Computed values

Hf1 N3 Ru1 Ti1 (space group Imm2), (010)-oriented surface, 6.2-Å-thick slab
functional: DFT (PBEsol)
DOS near EF (about ±0.2 eV): 0.149 states/eV per atom

Cu1 Ni1, (101) film, film thickness ~8 Å, {111}-oriented with respect to the parent cubic axes
functional: RPBE
remark: doubtful
DOS near EF (about ±0.2 eV): 1.190 states/eV per atom

As2 Hf1 Ni4 (space group P4_2/mnm), (001)-oriented surface, 5.6-Å-thick slab
functional: r²SCAN+rVV10
DOS near EF (about ±0.2 eV): 0.893 states/eV per atom

Ni3 Pt1, (111) film, thickness: approx. 8 Å
functional: r2SCAN meta-GGA
DOS near EF (about ±0.2 eV): 0.946 states/eV per atom
spin polarization P close to the Fermi level: -74.61 %
largest atomic spin magnetic moment: 0.970 μ_B

N2 Nb1 Ti1 (space group P-6m2), (11-20)-oriented surface, 7.3-Å-thick slab
functional: DFT (PBEsol)
DOS near EF (about ±0.2 eV): 0.539 states/eV per atom

1T-platinum diselenide, sheet, thickness of 5 layers
functional: DFT-LDA
DOS near EF (about ±0.2 eV): 0.222 states/eV per atom

ThCr2Si2-type BaRh2As2 (space group I4/mmm), (101)-oriented surface, 3.8-Å-thick slab
functional: rev-vdW-DF2
DOS near EF (about ±0.2 eV): 1.207 states/eV per atom

Al1 C1 Mo1 Ti1 (space group P-3m1), (11-20)-oriented surface, 4.5-Å-thick slab
functional: DFT (PBEsol)
DOS near EF (about ±0.2 eV): 0.770 states/eV per atom

Co1 Fe1 (space group Cmmm), (010)-oriented surface, 8.0-Å-thick slab
functional: PW91
DOS near EF (about ±0.2 eV): 1.058 states/eV per atom
spin polarization P close to the Fermi level: -71.19 %
largest atomic spin magnetic moment: 2.725 μ_B

VCo2Al (space group Fm-3m)
functional: WC
DOS near EF (about ±0.2 eV): 0.520 states/eV per atom
average vF: 2.393 10⁵ m/s
spin polarization P close to the Fermi level: 84.91 %
largest atomic spin magnetic moment: 0.857 μ_B
experimental value: ordered moment 0.92 μB (for Co)

As2 C2 Te1 (space group P-3m1), sheet, 1 monolayer
functional: DFT-LDA
DOS near EF (about ±0.2 eV): 0.246 states/eV per atom

Pd4Au3Ag2In3 (space group Imm2), (010) surface, 12.6 Å film
functional: r2SCAN meta-GGA
remark: doubtful
DOS near EF (about ±0.2 eV): 0.417 states/eV per atom

silver (Ag), (0001) film, ca. 14 Å thick, outermost silver exchanged for copper
functional: PBE+rVV10L
DOS near EF (about ±0.2 eV): 0.322 states/eV per atom

Au1 Lu1 Sn1, (110) film, thickness: approx. 7 Å
functional: r2SCAN meta-GGA
DOS near EF (about ±0.2 eV): 0.900 states/eV per atom

Ge1 Sb2 Sn1 (space group R3m)
functional: DFT-LDA
DOS near EF (about ±0.2 eV): 0.356 states/eV per atom

C1 Ge1 Si2 (space group Pmn2_1), (100)-oriented surface, 5.2-Å-thick slab
functional: DFT (PBEsol)
DOS near EF (about ±0.2 eV): 0.455 states/eV per atom

SnSi2CGe2 (space group Imm2), (100) surface, 7.7 Å film
functional: WC
remark: doubtful
DOS near EF (about ±0.2 eV): 0.230 states/eV per atom

Nb1 W1 (space group Cmme), (010)-oriented surface, 9.1-Å-thick slab
functional: DFT (PBE)
DOS near EF (about ±0.2 eV): 0.836 states/eV per atom

Ba1 Ge1 Mn1 (space group P4/nmm), (100)-oriented surface, 3.9-Å-thick slab
functional: DFT-LDA
remark: doubtful: this method may have relaxed the cell to another structure than the given one
DOS near EF (about ±0.2 eV): 1.097 states/eV per atom
spin polarization P close to the Fermi level: -20.45 %
largest atomic spin magnetic moment: 2.360 μ_B

Ga1 Si1 Th1 (space group I-4m2), (100)-oriented surface, 8.3-Å-thick slab
functional: r²SCAN+D3(BJ)-ATM
DOS near EF (about ±0.2 eV): 0.569 states/eV per atom

B33 ZrNi (space group Cmcm)
functional: DFT (PBE)
DOS near EF (about ±0.2 eV): 0.712 states/eV per atom
average vF: 3.039 10⁵ m/s

MgScPtSi (space group P63mc), (10-10) surface, 7.5 Å film
functional: DFT (PBEsol)
DOS near EF (about ±0.2 eV): 0.450 states/eV per atom

iron palladium (FePd) (space group R-3m), (10-10)-oriented surface, 3.9-Å-thick slab
functional: DFT (PBE)
DOS near EF (about ±0.2 eV): 0.885 states/eV per atom
spin polarization P close to the Fermi level: -63.19 %
largest atomic spin magnetic moment: 3.217 μ_B

Co (space group Fm-3m), (001) surface, 6.9 Å film
functional: DFT-LDA
DOS near EF (about ±0.2 eV): 1.324 states/eV per atom
spin polarization P close to the Fermi level: -70.59 %
largest atomic spin magnetic moment: 1.757 μ_B

C2 Nb1 Ta1 (space group P-6m2), (11-20)-oriented surface, 9.1-Å-thick slab
functional: DFT (PBE)
DOS near EF (about ±0.2 eV): 0.559 states/eV per atom

B2 PtAl (space group Pm-3m), (110) surface, 10.9 Å film
functional: optB88-vdW
DOS near EF (about ±0.2 eV): 0.407 states/eV per atom

L12 Cu3Pt, (111)-oriented surface, 6.5-Å-thick slab
functional: DFT (PBE)
remark: doubtful
DOS near EF (about ±0.2 eV): 0.346 states/eV per atom

MnP-type PtGe (space group Pnma), (100) surface, 8.6 Å film
functional: r2SCAN meta-GGA
remark: doubtful
DOS near EF (about ±0.2 eV): 0.379 states/eV per atom

Ge2 Mo1 Si2 Ti1 (space group F222)
functional: DFT (PBE)
DOS near EF (about ±0.2 eV): 0.478 states/eV per atom

C2 Ta1 Ti1 (space group P4/mmm), (110)-oriented surface, 8.8-Å-thick slab
functional: DFT (PBEsol)
DOS near EF (about ±0.2 eV): 0.243 states/eV per atom

Al4 Cu2 Ni1 (space group R3m), (11-20)-oriented surface, 5.5-Å-thick slab
functional: r²SCAN+rVV10
remark: doubtful
DOS near EF (about ±0.2 eV): 0.500 states/eV per atom

AuCu3-type YSn3 (space group Pm-3m), (111) surface, 8.1 Å film
functional: PW91
DOS near EF (about ±0.2 eV): 0.493 states/eV per atom